Simulation summary

Task: estimate the MACE-MPA-0 (machine-learned potential) result for titanium vanadium oxide (TiVO₄) [No. 119].
Answer: volume per atom 11.6 Å^3/atom

Task: estimate the r²SCAN result for In₂NAs [No. 160].
Answer: volume per atom 21.5 Å^3/atom

Q: What does PBE+D3(BJ) give for SnSTe [No. 11]?
A: The volume per atom is 26.5 Å^3/atom.

Task: estimate the LDA result for CdZnSeTe [P3m1] (+0.75% biaxial strain in the (11-20) plane).
Answer: volume per atom 27.8 Å^3/atom

Q: What does PBE+D4 give for MgAuBi intermetallic [No. 129]?
A: The volume per atom is 23.9 Å^3/atom.

Task: estimate the rev-vdW-DF2 result for MgSnS2 [P-6m2].
Answer: volume per atom 29.3 Å^3/atom

Task: estimate the MEAM (force field) result for L10 FePt [P4/mmm] (at 5 GPa).
Answer: volume per atom 13.1 Å^3/atom
Experiment gives FePt (P4/mmm) at ambient pressure a volume of 13.80 Å³/atom (diffraction).

Q: What does GGA-PBE give for ordered Sc₀.₅Al₀.₅N [No. 187]?
A: The volume per atom is 11.9 Å^3/atom.

Q: What does GGA-PBE give for NbW intermetallic [No. 65] (+0.75% [010] uniaxial strain)?
A: The volume per atom is 17.0 Å^3/atom.

Task: estimate the PET-MAD-S 1.6 (machine-learned potential) result for GaAl2P3 [P3m1].
Answer: volume per atom 20.4 Å^3/atom

Q: What does GGA-PBE give for B2 YZn [No. 221]?
A: The volume per atom is 22.9 Å^3/atom.
As measured, YZn (Pm-3m) has a volume of 22.56 Å³/atom (diffraction).

Q: What does GGA-PBE give for dicesium trisulfide [No. 36]?
A: The volume per atom is 36.9 Å^3/atom.
Measurements on it find a volume of 34.21 Å³/atom (diffraction).

Task: estimate the r²SCAN result for cubic perovskite YRh₃B (biaxial ε_∥ = +4.5%, (110) plane).
Answer: volume per atom 15.4 Å^3/atom
As measured, unstrained YRh3B (Pm-3m) has a volume of 14.44 Å³/atom (diffraction).

Task: estimate the r2SCAN+D4 result for ordered Al₀.₇₅In₀.₂₅As [No. 215].
Answer: volume per atom 23.9 Å^3/atom

Task: estimate the GGA-PBE result for cubic double perovskite barium yttrium niobate.
Answer: volume per atom 15.4 Å^3/atom
As measured, it has a volume of 14.99 Å³/atom (diffraction).

Q: What does GGA-PBEsol give for cobalt nickel silicide (Co₂NiSi₆) [No. 164] (under 8 GPa pressure)?
A: The volume per atom is 12.1 Å^3/atom.